Calculated properties

WSSe (No. 156) | GFN1-xTB (tight binding) | volume: 18 Å³/atom
ordered Ge$_{0.25}$Si$_{0.75}$O$_{2}$ (No. 5), -1% biaxial strain in the (001) plane | rigid-ion Morse (force field) | volume: 14 Å³/atom
LaPd$_{2}$Si$_{3}$ (No. 191) | r²SCAN | volume: 17 Å³/atom
Sc$_{2}$TaVO$_{8}$ (No. 82), +3% biaxial strain in the (001) plane | r2SCAN+rVV10 | volume: 11 Å³/atom
CoNi$_{3}$SiGe$_{3}$ (No. 6) | GGA-PBEsol | volume: 13 Å³/atom
Ni, at 3 GPa | ADP (force field) | volume: 11 Å³/atom [experimental value: Ni (Fm-3m) at ambient pressure: volume = 10.94 Å³/atom (diffraction)]
BaPbZr2O6 (P4/mmm) | GGA-PBE | volume: 15 Å³/atom
MgCu3O4 (P-43m), at 16 GPa | CHGNet 0.3.0 (machine-learned potential) | volume: 11 Å³/atom
InGaS$_{3}$ (No. 12) | GGA-PBE | volume: 23 Å³/atom
NaCaLaCl$_{6}$ (No. 149) | GGA-PBE | volume: 30 Å³/atom
Sn2TiS3Se3 (P3m1) | PBE+D3(BJ) | volume: 23 Å³/atom
Al$_{2}$GeO$_{5}$ (No. 62) | rigid-ion Morse (force field) | volume: 11 Å³/atom